Simulation summary

When CuAuIn4 [P4/mmm] is calculated with DFT (r2SCAN), the volume is 22.2 Å³/atom.
When AlScN2 [P4/mmm] (-0.8% biaxial strain in the (001) plane) is calculated with PET-MAD-S 1.6 (machine-learned potential), the volume is 9.8 Å³/atom.
We ran DFT (r2SCAN) on Ca2LaTaO6 [R-3] (+1.6% biaxial strain in the (0001) plane) and found that its volume is 14.8 Å³/atom.
We ran DFT-PBEsol on NiBaSe3 [P6_3/mmc] and found that its volume is 22.9 Å³/atom.
When CoFe2Mn [R-3m] is calculated with MEAM (force field), the volume is 11.8 Å³/atom.
When MnHfBr6 [R-3] is calculated with r²SCAN+rVV10, the volume is 27.9 Å³/atom.
When TiAuAgCs2S4 [C222] (at 0.5 GPa) is calculated with DFT-PBEsol, the volume is 26.0 Å³/atom.
We ran DFT (LDA) on Al2GaInP3As [Cm] and found that its volume is 21.8 Å³/atom.
We ran DFT-PBEsol on CaO2 (calcium peroxide) [C2/c] and found that its volume is 12.5 Å³/atom.
We ran GFN1-xTB (tight binding) on GeSi3 [P-4m2] (at 3 GPa) and found that its volume is 21.8 Å³/atom.
We ran hybrid DFT (HSE06) on h-magnesia [P6_3/mmc] and found that its volume is 11.0 Å³/atom. Experiment gives MgO (Fm-3m) a volume of 9.34 Å³/atom (300 K, diffraction).
When LaN (lanthanum nitride) [P6_3/mmc] is calculated with SevenNet-0 (machine-learned potential), the volume is 21.1 Å³/atom. Measurements on LaN (Fm-3m) find a volume of 18.50 Å³/atom (diffraction).
We ran hybrid DFT (HSE06) on Cd2HgSeTe2 [Imm2] and found that its volume is 33.2 Å³/atom.
When SnGeSi [P3m1] is calculated with optB88-vdW, the volume is 26.7 Å³/atom.
We ran r²SCAN+D3(BJ) on AgHS [Aem2] (+0.75% biaxial strain in the (100) plane) and found that its volume is 18.1 Å³/atom.
When ZrTiS2Se2 [P-3m1] (at 6 GPa) is calculated with r²SCAN+D3(BJ)+SOC, the volume is 19.9 Å³/atom.
We ran vdW-DF3-opt1 on monoclinic gallium(III) oxide and found that its volume is 10.6 Å³/atom. Measurements on it find a volume of 10.44 Å³/atom (273 K, diffraction).
When AsNO [P3_2] is calculated with MACE-MPA-0 (machine-learned potential), the volume is 14.7 Å³/atom.
When Nb2Zr [Cmcm] is calculated with DFT (r2SCAN), the volume is 19.7 Å³/atom.
When Sr2ZnO2Br2 [C2/m] (+1% biaxial strain in the (100) plane) is calculated with MACE-MPA-0 (machine-learned potential), the volume is 22.7 Å³/atom.
We ran PET-OMat-S (machine-learned potential) on NbV3C2N2 [Pmm2] and found that its volume is 9.6 Å³/atom.
We ran DFT (r2SCAN) on Ti3ZrSi4 [Cm] and found that its volume is 15.6 Å³/atom.
We ran CHGNet 0.3.0 (machine-learned potential) on In4S4TeSe [Imm2] and found that its volume is 32.6 Å³/atom.
When ZrAgGa2 [P4/mmm] (at 4.5 GPa) is calculated with r²SCAN+SOC, the volume is 16.9 Å³/atom.